DFT results

When tetragonal NiKPS4 (P4_2/mnm) (+3% biaxial strain in the (001) plane) is calculated with TPSS, the electron effective mass is 1.31 m_e.
We ran MACE-MPA-0 (machine-learned potential) on monoclinic AlGaSb2 (Cm) and found that its V/N is 29.8 Å³ per atom.
We ran AM05 on antifluorite diiridium phosphide and found that its V/N is 14.0 Å³ per atom. Measurements on it find a volume of 14.19 Å³/atom (diffraction).
When rhombohedral BiTiLa2O6 (R3) is calculated with SevenNet-0 (machine-learned potential), the bulk modulus B is 65 GPa.
We ran WC on hexagonal TiZrN2 (P-6m2) (started as P3m1) and found that its average DOS within approximately ±0.2 eV of the Fermi level is 0.287 states/eV per atom and its total-energy difference E − E_P-6m2 is 0.00 meV atom⁻¹.
When HfWO4 (Pmn21) (+2.4% biaxial strain in the (001) plane, other dimensions held) is calculated with r2SCAN, the average DOS within approximately ±0.4 eV of the Fermi level is 0.406 states/eV per atom.
We ran r2SCAN on tetragonal AlTh2 (I4/mcm) and found that its V/N is 28.2 Å³ per atom.
When NbPbS2 (P63/mmc) is calculated with PBE, the calculated band gap is 0.00 eV.
We ran HSE06 on trigonal Ga2In2Se3Te (P3m1) (+3.6% shear strain between [11-20] and [0001]) and found that its calculated band gap is 0.59 eV.
When hexagonal Pt5Pd (P-6m2) is calculated with PBE, the ΔE_f is 0.04 eV/atom.
We ran HSE06@PBE on monoclinic MgGeSn2N4 (C2) (+3% shear strain between [001] and [010]) and found that its calculated E_g^dir is 1.512 eV.
We ran PET-OMat-S (machine-learned potential) on Tl3AsSe2S (Cm) and found that its V/N is 30.9 Å³ per atom.
When ZrTi2MoN4 (R3m) is calculated with PBE, the V/N is 10.4 Å³ per atom.
We ran WC on moissanite-6H (silicon carbide) (started as P63mc) and found that its V/N is 10.5 Å³ per atom. In experiments on SiC (P63mc), the volume is 10.36 Å³/atom (6-layer polytype, diffraction).
When titanium mononitride (+1% uniaxial strain along [001]) is calculated with GFN1-xTB (tight binding), the energy difference ΔE with respect to the unstrained lattice is 0.836 meV atom⁻¹ and the uniaxial stress σ (positive in tension) is 2.678 GPa.
When PbSnO3 (Amm2) (+0.75% biaxial strain in the (010) plane) is calculated with PET-MAD-S 1.6 (machine-learned potential) (remark: without LO-TO splitting), the highest Γ-point phonon frequency is 637 cm⁻¹.
We ran HSE06 on cubic TiZrBa2O6 (Fm-3m) (+1.6% biaxial strain in the (110) plane) and found that its calculated band gap is 3.75 eV. As measured, unstrained TiZrBa2O6 (alloy, Pm-3m) has a band gap of 3.3 eV (diffuse reflectance).
We ran LDA (VWN) on hexagonal ReMoSe4 (P-6m2) (at 1.5 GPa) and found that its average DOS within approximately ±0.2 eV of the Fermi level is 0.568 states/eV per atom.
We ran PET-OMAD-S (machine-learned potential) on K2TiCl4Br2 (Imm2) and found that its ΔE_f is -1.76 eV/atom.
We ran PET-OMat-S (machine-learned potential) on tetragonal AlMn2CrN (P4/mmm) and found that its arithmetic mean of the Voigt and Reuss shear moduli is 89.68 GPa, its Young's modulus (Voigt–Reuss–Hill average) is 229.3 GPa, its stiffness matrix element C11 is 317.2 GPa, its stiffness matrix element C12 is 90.20 GPa, its stiffness matrix element C13 is 103.5 GPa and its stiffness matrix element C33 is 322.3 GPa.
We ran MACE-MPA-0 (machine-learned potential) on rhombohedral GaIn3P4 (R3m) (-1.5% uniaxial strain along [0001]) and found that its V/N is 25.1 Å³ per atom.
When Lu2Ni3Si5 (Ibam) is calculated with PBE, the net spin moment is 0.00 μ_B/atom.
We ran PBE on trigonal Zr5S9Se (P3m1) (remark: doubtful: it includes the strain energy of another functional's geometry) and found that its ΔE_f is -1.56 eV/atom.
We ran r²SCAN+rVV10 on trigonal GaIn3Se3S (P3m1) (-1.2% biaxial strain in the (0001) plane) and found that its V/N is 27.0 Å³ per atom.